DFT results

[PBEsol] B2 PdMn [Pm-3m], +1.5% biaxial strain in the (110) plane: computed band gap = 0.00 eV [lab value: unstrained PdMn (P4/mmm): band gap 0 eV (metallic, no gap)]
[PBE0@PBE] natrite (Na2CO3), +1.5% (001) biaxial strain: computed band gap = 6.42 eV
[vdW-DF-C09] Ti2FeAlO6 [Pmm2, #25] (remark: doubtful: it includes the strain energy of another functional's geometry): energy of formation = -2.39 eV per atom
[LDA] α-Si3N4 [P31c], -1.2% uniaxial strain along [0001]: computed smallest direct gap = 4.349 eV [lab value: unstrained Si3N4 (P31c): optical gap 5.6 eV (powder, diffuse reflectance edge)]
[PET-OMat-S (machine-learned potential)] Sn2Cu [Fm-3m, #225]: shear modulus (Hill average) = 16.33 GPa, Young's modulus (Hill average) = 45.23 GPa, elastic constant C11 = 104.4 GPa, elastic constant C12 = 46.31 GPa, elastic constant C44 = 10.87 GPa, Poisson's ratio (Hill average) = 0.385
[PBE+SOC] Ag2Cl3 [R-3c, #167] (remark: doubtful: it includes the strain energy of another functional's geometry): energy of formation = -0.49 eV per atom
[PBE] ordered PbS0.5Se0.5 [R-3m, #166]: volume = 28.5 Å³ per atom
[Stillinger-Weber (force field)] ordered Cd0.2Hg0.4Zn0.4Te [Imm2, #44], +0.75% axial strain in the [100] direction (remark: without LO-TO splitting): top optical phonon = 267 cm⁻¹
[PBEsol] ordered Sn1.5Si0.5Pb [P3m1, #156]: density of states within about 0.2 eV of the Fermi level = 0.164 states/eV per atom
[PBEsol] WC-type TaC: lowest optical phonon at the zone centre (negative if imaginary) = 504.4 cm⁻¹
[PBE] ordered Mg0.25Zn0.75O [Amm2, #38], -3% axial strain in the [010] direction (remark: doubtful): mean electronic relative permittivity = 4.195, long-wavelength refractive index (mean over directions) = 2.048
[WC] ordered Ta0.5Nb0.5N [P-6m2, #187], +2% axial strain along [0001] at fixed cross-section: density of states within about 0.2 eV of the Fermi level = 0.057 states/eV per atom